DFT results

Formula; Space group; Case; Theory; Remark; Volume [Å³/atom]; lab value
Ta2NbCN2; Amm2; -; PBE; -; 12; -
tetragonal BNO4; I-4; -; rev-vdW-DF2; -; 8; -
NiCuAl; Imm2; -; LDA; -; 11; -
2H-SiC; P63mc; +4.5% biaxial strain in the (10-10) plane; PBE; -; 11; unstrained SiC (P63mc): volume 10.34 Å³/atom (diffraction)
AlCTi2 MAX phase; -; -; CHGNet 0.3.0 (machine-learned potential); -; 14; -
cubic Al4AsN3; P-43m; -; LDA; -; 13; -
cubic Au2Mg; Fd-3m; -; EAM (force field); -; 19; -
wurtzite ZnSe; P63mc; at 0.5 GPa; PBE; -; 23; ZnSe (P63mc) at ambient pressure: volume 22.39 Å³/atom (diffraction)
rhombohedral GeMgN2; R-3m; +3% isotropic strain within the (0001) plane; PET-MAD-S 1.6+D3(BJ) (machine-learned potential); -; 10; -
AlB2-type B2Zr; P6/mmm; -; r2SCAN; -; 10; volume 10.18 Å³/atom (diffraction)
cubic Pt; Fm-3m; -; PBEsol; -; 15; volume 15.08 Å³/atom (diffraction)
cubic V; Im-3m; +1% isotropic strain within the (001) plane; PBE; -; 14; unstrained V (Im-3m): volume 13.94 Å³/atom (diffraction)
hexagonal ordered Ta0.5Nb0.5P; P-6m2; -; PBEsol; -; 16; -
GaAl2As3; P3m1; -; PBE+D3(BJ); -; 23; -
NiAs-type PtSn; P63/mmc; pressure: 2 GPa; LAK; -; 21; PtSn (P63/mmc) at ambient pressure: volume 19.78 Å³/atom (diffraction)
rutile ZnF2; P42/mnm; -; WC; -; 11; volume 11.56 Å³/atom (293 K, diffraction)
tetragonal Al2Ti; I4/mmm; -; CHGNet 0.3.0 (machine-learned potential); doubtful: it relaxed to a cell whose proportions differ from the given one's by over 8%; 16; Al2Ti (Cmmm): volume 16.09 Å³/atom (diffraction)
defect chalcopyrite Al2HgSe4; -; -; PBEsol; -; 25; volume 24.99 Å³/atom (diffraction)
chalcopyrite CuTe2Tl; -; -; PBEsol; -; 31; -
Cu3AgO2; R-3m; -; PET-OMAD-S (machine-learned potential); -; 14; -
cubic InP; F-43m; +3% axial strain in the [001] direction; SCAN; -; 26; unstrained InP (F-43m): volume 25.41 Å³/atom (diffraction)
MgZnO2; P3m1; +2% biaxial strain in the (0001) plane; PET-OMat-S (machine-learned potential); -; 13; -
theta-TaN; P-6m2; -; LDA; -; 10; volume 10.78 Å³/atom (diffraction)
trigonal Al2IrRh; P3m1; -; LDA; -; 14; -